Calculated properties

| crystal | space group | system | method | result | experiment |
|---|---|---|---|---|---|
| Cu1 O3 Si1 | Pnma, No. 62 | - | r2SCAN+U+rVV10 | magnetic moment 0.00 μB/atom | - |
| Ag2 Cs1 F12 Fe3 | P1, No. 1 | - | HSE06 | theoretical band gap 2.95 eV | - |
| Ba1 La2 Mn1 O6 | P2_1, No. 4 | - | r2SCAN+U | E_f -3.13 eV/atom | - |
| CdZnB2As4 | I-42m | - | r2SCAN+rVV10 | bulk elastic modulus 92 GPa | - |
| Ba1 Mn1 Nb1 O5 | P-1, No. 2 | - | r2SCAN+U | mean atomic volume 12.7 Å³/atom | - |
| Bi1 O4 V1 | P2_1/m, No. 11 | - | G0W0 from r2SCAN (with r2SCAN's spin-orbit coupling added) | theoretical G0W0+SOC direct band gap 3.85 eV; theoretical direct QP gap minus fundamental QP gap (G_0W_0, SOC included) 0.23 eV | - |
| Zr8Cr7Si15 | C2 | - | r²SCAN | ρ_calc 5.54 g cm⁻³; cohesive energy 5.23 eV/atom; N(E_F) 0.311 per eV per atom | - |
| Ti3MoFe8 | R3m | (01-12) surface | r²SCAN | surface energy per unit area 2.66 J/m2 | - |
| Mo2 O6 Zr1 | P2_1/c, No. 14 | - | r²SCAN | E_f -2.61 eV/atom | - |
| Mg1 O4 V2 | I4_1/a, No. 88 | - | r2SCAN+U | mean atomic volume 10.7 Å³/atom | Mg1 O4 V2 (Fd-3m): volume = 10.66 Å³/atom (diffraction) |
| Sc3MnC4 | Immm | - | PBEsol | magnetic moment 0.00 μB/atom | - |
| O7 Sc2 Ti2 | C2/m, No. 12 | - | HSE06 | mean atomic volume 13.0 Å³/atom | - |